| formula | symmetry | case | functional | remark | result | measured |
|---|---|---|---|---|---|---|
| Li3Cu3PAs | P3m1 | -1% uniaxial strain along [1-100] | PET-OMat-S (machine-learned potential) | - | strain energy per atom -0.201 meV per atom; uniaxial stress (tension positive) -1.445 GPa | - |
| Na₃Cl₂Br | P6̄m2 | under biaxial strain of -1.5% in the (0001) plane | PBEsol | - | strain energy per atom 1.761 meV per atom; average in-plane normal stress (+ tensile, − compressive) -0.816 GPa | - |
| CoCu3 | R-3m | - | MACE-MPA-0 (machine-learned potential) | - | cell volume per atom 11.7 Å^3/atom | - |
| GaAl₂N₃ | Immm | +1.6% uniaxial strain parallel to [100] | PBEsol | without LO-TO splitting | highest optical phonon frequency at Γ 638 cm^-1 | - |
| Cu₂CdSnO₄ | P3̄m1 | -3% uniaxial strain parallel to [11̄00] | PBE | - | total magnetic moment per atom 0.00 μB per atom | - |
| Cd2SeS | Pmn21 | - | PBE | doubtful | ε_s 11.6 | - |
| HfPtSi | Pnma | - | PBE | - | mass density 13.70 g/cc; mean nearest-neighbor separation 2.569 Å; cell parameter a 6.589 Å; b-axis length 3.905 Å; lattice parameter c 7.569 Å; average Hf-site bond length (15 nearest neighbors) 3.048 Å | a = 6.549, b = 3.883, c = 7.506 Å (powder XRD, on the paper's own axes) |
| Cu2ScGaO4 | P-3m1 | - | LDA | - | effective mass of electrons 0.46 m_0 | - |
| Zn2SSe | R-3m | - | PET-OMat-S (machine-learned potential) | - | cell volume per atom 18.0 Å^3/atom | - |
| GaAlO₃ | R3c | -3% uniaxial strain parallel to [0001] | PBE | - | calculated min. direct gap 3.735 eV | GaAlO3 (alloy, R-3c): band gap = 6.45 eV (film, XPS energy-loss onset) |
| CsCl-type caesium fluoride | Pm3̄m | - | PBE+D3(BJ) | - | bulk modulus K 27 GPa | CsF (NaCl structure, Fm-3m): bulk modulus = 23.5 GPa (298 K, adiabatic) |
| SnSi₁₁ | P3m1 | - | SevenNet-l3i5 (machine-learned potential) | - | G_H 41.41 GPa; modulus of elasticity (Hill average) 106.1 GPa; elastic modulus C11 140.9 GPa; elastic modulus C12 53.54 GPa; elastic modulus C13 47.87 GPa; elastic modulus C33 146.9 GPa | - |